{"compound": "(001) γ-CuTi surface", "space_group": "#129", "system": "17.8-Å-thick slab", "method": "SevenNet-0 (machine-learned potential)", "surface energy σ [J/m2]": 2.15}
{"compound": "(110) rock-salt ClCs surface", "space_group": "#225", "system": "7.3-Å-thick slab", "experiment": "ClCs (Pm-3m): ionisation energy 7.71 eV (photoelectric threshold)", "method": "MS2", "ionization potential (IP) [eV]": 5.53}
{"compound": "Bi₃SbSe₂Te₄", "space_group": "#8", "method": "SevenNet-0+D3(BJ) (machine-learned potential)", "bulk modulus B [GPa]": 44}
{"compound": "O₂Si", "space_group": "#1", "system": "neutral oxygen vacancy (site 2 of 8), supercell of 24 atoms", "method": "DFT-PBE", "avg. 1NN radial relaxation around the defect (+ outward, − inward) [Å]": -0.235, "maximum host-atom displacement Δr_max [Å]": 0.351}
{"compound": "BrK", "space_group": "#221", "experiment": "BrK (Fm-3m): volume 35.94 Å³/atom (diffraction)", "method": "PET-OMat-S (machine-learned potential)", "volume per atom [Å³ per atom]": 33.0}
{"compound": "LaBa2TaO6", "space_group": "C2/m", "method": "PW91", "remark": "doubtful: it includes the strain energy of another functional's geometry", "formation energy from the elements [eV/atom]": -3.23}
{"compound": "PdNiAs", "space_group": "P31m", "system": "neutral Ni vacancy, 27-atom cell", "method": "DFT-PBE", "N(E) within ~0.4 eV of E_F [states/eV per atom]": 0.586}
{"compound": "Ag₂CuSn", "space_group": "#11", "system": "at a (001) biaxial strain of -1.2%, indices referred to the ordered structure's axes", "method": "DFT-PBE", "N(E) within ~0.4 eV of E_F [states/eV per atom]": 0.261}
{"compound": "(11-20) CNNbV surface", "space_group": "#156", "system": "7.3-Å-thick slab", "method": "DFT-PBE", "surface energy σ [J/m2]": 2.54}
{"compound": "(11-20) CSi₃ surface", "space_group": "#156", "system": "6.7-Å-thick slab", "method": "DFT (LDA)", "remark": "doubtful: it includes the strain energy of another functional's geometry", "surface energy σ [J/m2]": 0.90}
{"compound": "cubic BaCl2", "space_group": "Fm-3m", "method": "HSE06@PBE", "calculated maximum bandgap in the neighbourhood of the Fermi energy [eV]": 6.797, "calculated HOMO-LUMO energy gap ΔE_HL [eV]": 6.797}
{"compound": "W3MoSe5Te3", "space_group": "P3m1", "system": "neutral Se-on-Te antisite (site 2 of 3), 36-atom cell, from the pure elements", "method": "rev-vdW-DF2", "E_f [eV]": -0.85}
{"compound": "InO₃Sc", "space_group": "#161", "method": "DFT-PBE", "bulk modulus B [GPa]": 162}
{"compound": "RuNi2Si6", "space_group": "Immm", "system": "(001) surface, 17.4 Å film", "method": "DFT (r2SCAN)", "remark": "doubtful: it includes the strain energy of another functional's geometry", "surface energy σ [J/m2]": 1.81}
{"compound": "(110) beta-Lu₂O₇Si₂ surface", "system": "15.8-Å-thick slab", "method": "DFT (r2SCAN)", "ionization potential (IP) [eV]": 6.98}
{"compound": "Au₅CoSn₆", "space_group": "#164", "system": "neutral gold vacancy (site 3 of 3), 36-atom cell, chemical potentials of the pure elements", "method": "DFT-PBE", "remark": "doubtful: it includes the strain energy of another functional's geometry", "E_f [eV]": 0.62}